First-principles data

Crystal & Symmetry & System & Method & Remark & Result & experimental value \\
\hline
Ca₂CoRuSn₄ & #38 & +1% biaxial strain in the (001) plane & MACE-MPA-0 (machine-learned potential) & - & strain energy 1.984 meV per atom; average in-plane stress (σ_xx + σ_yy)/2 (tensile > 0) 1.433 GPa & - \\
Lu₂O₇Pb₂ & #227 & at 4 GPa & DFT-r2SCAN & - & volume per atom 13 Å³ per atom & - \\
Ag₂NiW₃ & #123 & on the lattice of W3Ir2Ni & DFT-HSE06 & - & bulk modulus 302 GPa & - \\
Co₂TaTi & #123 & - & DFT-PBEsol & - & volume per atom 13 Å³ per atom & - \\
Sr2CuGaO3S & P4/nmm & - & DFT-PBEsol & - & theoretical minimum direct band gap 0.770 eV & band gap = 2.43 eV (powder, diffuse reflectance) \\
ScSn₄TiZr₄ & #83 & - & DFT-PBEsol & - & elastic stiffness coefficient c33 155.8 GPa; elastic stiffness coefficient c44 86.10 GPa; Hill-averaged Poisson ratio 0.260; v_L (polycrystal) 5.201 km s⁻¹; transverse sound velocity v_t of the polycrystalline aggregate 2.964 km s⁻¹; θ_D^el 350.9 K & - \\
AgAuBa₄N₂Rh₂ & #139 & - & DFT-r2SCAN & - & theoretical bandgap energy 0.0 eV & - \\
Ba₂N₂Ru & #139 & - & DFT-r2SCAN & doubtful: differences from other cells or methods may come from unequal k-meshes, smearings or other settings & elastic stiffness coefficient c44 17.16 GPa & - \\